Computed values

At the GGA-PBEsol level, Hg2SSe in P3m1 shows a density of 7.785 g/cm³, a mean distance to the closest neighbouring atom of 2.581 Å, an a of 4.256 Å, a unit-cell parameter c of 6.966 Å and an avg. NN distance at the Hg site (4 neighbors) of 2.609 Å.

According to GGA-PBE, antifluorite sodium selenide in Fm-3m, #225 (+2% uniaxial strain along [001]) has a density of 2.570 g/cm³, a mean distance to the closest neighbouring atom of 2.971 Å, a smallest first-neighbour distance of selenium of 2.971 Å, a longest center-to-vertex distance in the Se coordination polyhedron of 2.971 Å and a mean transverse strain ε_trans of -0.476 %. In the lab, unstrained Na2Se (Fm-3m) shows a density of 2.625 g/cm³ (283 K).

At the r²SCAN level, trigonal Sn2CdSeTe2 in P3m1, #156 shows a density of 6.459 g/cm³, a mean distance to the closest neighbouring atom of 3.019 Å, an a of 4.366 Å, a unit-cell parameter c of 10.65 Å and an avg. NN distance at the Cd site (6 neighbors) of 2.998 Å.

At the LDA level, hexagonal Ti2GaP3 in P-6m2, #187 shows a density of 4.685 g/cm³, a mean distance to the closest neighbouring atom of 2.458 Å, an a of 3.431 Å, a unit-cell parameter c of 8.984 Å and an avg. NN distance at the Ti site (8 neighbors) of 2.601 Å.

According to GGA-PBE, monoclinic ScAlO3 (scandium aluminate) in C2/m, #12 has a density of 3.733 g/cm³, a mean distance to the closest neighbouring atom of 1.928 Å, an a of 11.04 Å, a cell parameter along the b axis of 3.023 Å, a unit-cell parameter c of 6.636 Å and an interaxial angle β in the conventional cell of 105.4 °. As measured, ScAlO3 (perovskite, Pnma) has a density of 4.28 g/cm³.

At the r2SCAN+rVV10 level, tetragonal NiO (nickel oxide) in P4/nmm, #129 shows a density of 6.061 g/cm³, a mean distance to the closest neighbouring atom of 1.880 Å, an a of 3.687 Å, a unit-cell parameter c of 3.010 Å and an avg. NN distance at the Ni site (4 neighbors) of 1.880 Å. In experiments on NiO (Fm-3m), the density is 6.8 g/cm³ (theoretical density).

According to GGA-PBE, tetragonal YAlGe in I41md, #109 has a density of 4.947 g/cm³, a mean distance to the closest neighbouring atom of 2.666 Å, an a of 4.153 Å, a unit-cell parameter c of 14.68 Å and an avg. NN distance at the Y site (12 neighbors) of 3.190 Å.

According to r²SCAN, Sr4As2O in I4/mmm has a density of 4.442 g/cm³, a mean distance to the closest neighbouring atom of 2.743 Å, an a of 4.857 Å, a unit-cell parameter c of 16.36 Å and an avg. NN distance at the As site (9 neighbors) of 3.361 Å. In experiments on it, a = 4.831 Å.

According to GGA-PBEsol, 4H-Cu in P63/mmc has a density of 9.290 g/cm³, a mean distance to the closest neighbouring atom of 2.521 Å, an a of 2.526 Å, a unit-cell parameter c of 8.223 Å and an avg. NN distance at the Cu site (12 neighbors) of 2.523 Å. Measurements on Cu (fcc, Fm-3m) find a density of 8.92 g/cm³ (298 K).

According to GGA-PBE, trigonal GeZnO2 in P3m1, #156 has a density of 4.511 g/cm³, a mean distance to the closest neighbouring atom of 1.998 Å, an a of 3.266 Å, a unit-cell parameter c of 6.774 Å and an avg. NN distance at the Ge site (4 neighbors) of 2.380 Å.

At the GGA-PBEsol level, MgCuZn2O4 in Cm shows a density of 4.996 g/cm³, a mean distance to the closest neighbouring atom of 1.951 Å, an a of 11.75 Å, a cell parameter along the b axis of 3.239 Å, a unit-cell parameter c of 5.603 Å and an interaxial angle β in the conventional cell of 118.3 °.

At the GGA-PBE level, tetragonal CdZn2PSb in P4mm, #99 shows a density of 5.578 g/cm³, a mean distance to the closest neighbouring atom of 2.659 Å, an a of 4.032 Å, a unit-cell parameter c of 7.250 Å and an avg. NN distance at the Cd site (5 neighbors) of 2.987 Å.

At the GGA-PBEsol level, monoclinic AlGaAs2 in Cm, #8 (Cm order with 50% unlike pairs) shows a density of 4.451 g/cm³, a mean distance to the closest neighbouring atom of 2.458 Å, an a of 14.91 Å, a cell parameter along the b axis of 4.016 Å, a unit-cell parameter c of 9.577 Å and an interaxial angle β in the conventional cell of 105.8 °.

At the rev-vdW-DF2 level, trigonal GeSc4Te7 in P-3m1, #164 shows a density of 5.424 g/cm³, a mean distance to the closest neighbouring atom of 2.888 Å, an a of 4.129 Å and an avg. NN distance at the Sc site (6 neighbors) of 2.942 Å.

At the GGA-PBEsol level, Zr3TiSe8 in I-42m shows a density of 5.711 g/cm³, a mean distance to the closest neighbouring atom of 2.561 Å, an a of 6.453 Å, a unit-cell parameter c of 13.31 Å and a mean first-shell distance ⟨R⟩ for the Se site of 2.618 Å.

At the PBE+D3(BJ) level, TaReS3Se in P3m1 shows a density of 8.049 g/cm³, a mean distance to the closest neighbouring atom of 2.447 Å, an a of 3.301 Å, a unit-cell parameter c of 11.86 Å and an avg. NN distance at the Ta site (6 neighbors) of 2.516 Å.